Crystal & Space group & Case & Theory & Remark & Calculated band gap [eV] & measured \\
\hline
alpha-ClCs & - & under biaxial strain of +1.5% in the (001) plane, other dimensions fixed & PBEsol & - & 5.05 & unstrained ClCs (Pm-3m): band gap 8.3 eV \\
AgCd2Sr & P4/mmm, #123 & - & r²SCAN+D3(BJ) & - & 0.00 & - \\
CuInO2 & Pna2_1, #33 & under 8 GPa pressure & HSE06 & - & 0.98 & - \\
InScN2 & Cm & - & r²SCAN0 & - & 3.46 & - \\
AlLuO3 & P6_3/mmc, #194 & - & revPBE & - & 3.31 & - \\
GaO4V & Cmmm, #65 & - & PBEsol & - & 0.36 & - \\
O6Sc2TiZn & R3, #146 & - & HSE06 & - & 4.93 & - \\
rock-salt YbSe & Fm-3m & +1% biaxial strain in the (001) plane & TPSS & 4f levels left out & 2.01 & unstrained YbSe (Fm-3m): band gap 1.35 eV (lower end of a quoted experimental range) \\
CsCl-type CuY & - & - & BLYP & - & 0.00 & band gap 0 eV (B2 (CsCl type), a metal, no gap) \\
MoSe3 & Imma, #74 & - & vdW-DF-C09 & - & 0.00 & - \\
F3LiTa & P6_3/mmc, #194 & - & r²SCAN & - & 0.00 & - \\
Cr3N4Ta3 & P4mm, #99 & - & PBE & doubtful & 0.00 & - \\
GeSi5N8 & I-4 & +3% biaxial strain in the (001) plane & PBE & - & 3.33 & - \\
Mo5W2 & C2/m, #12 & -0.5% axial strain in the [001] direction & optB88-vdW & - & 0.00 & - \\
Ga4Se3Te & P3m1, #156 & +0.5% axial strain in the [0001] direction & HSE06@PBE & - & 1.14 & - \\
CdF2 & P4_2/mnm, #136 & in the unit cell of HgF2 & PBE+D4 & - & 2.54 & unstrained CdF2 (Fm-3m): band gap 8.0 eV (approximate) \\
marcasite-type RuSb2 & - & - & r²SCAN0 & - & 1.39 & band gap 0.33 eV (electrical transport) \\
AlIn2P2Sb & I-4m2, #119 & -0.75% isotropic strain within the (001) plane & HSE06@PBE & - & 0.89 & - \\
Ag3O4V & I-42m, #121 & - & AM05 & - & 0.46 & - \\
MoO8TaV & Cm, #8 & +2% axial strain in the [001] direction & HSE06 & - & 2.34 & - \\
GeNiPtSi & Pm, #6 & under 5 GPa pressure & optB88-vdW & - & 0.00 & - \\
AgCl2Na & R-3m, #166 & - & PBE & - & 2.48 & - \\
β-MoSi2 & P6_222, #180 & +2.4% axial strain in the [1-100] direction & HSEsol & - & 0.50 & - \\
AlGa3O8Zn2 & R-3m, #166 & -0.75% isotropic strain within the (0001) plane & HSE06@PBE & - & 4.69 & - \\
Al2GaInSb4 & P1, #1 & P1 atomic arrangement with 54% mixed pairs & r²SCAN & - & 0.72 & - \\
Cs2RuCl6 & Fm-3m & +1.5% uniaxial strain along [001], other dimensions held & PBE & - & 0.00 & - \\
AlGaS3 & Cm, #8 & - & HSE06@PBE & - & 2.26 & - \\
Mg3ZnO4 & R-3m & - & WC & - & 3.30 & - \\
Bi2Sb4Se6Te3 & - & freestanding sheet & PBE & - & 0.77 & - \\
GaInSTe & Pm, #6 & +0.8% isotropic strain within the (001) plane & HSE06@PBE & - & 1.49 & - \\
K2AgSbCl6 & Fm-3m & - & HSE06@PBE & - & 2.21 & - \\
HfSe4Sn & P-3m1, #164 & - & HSE06 & - & 0.94 & - \\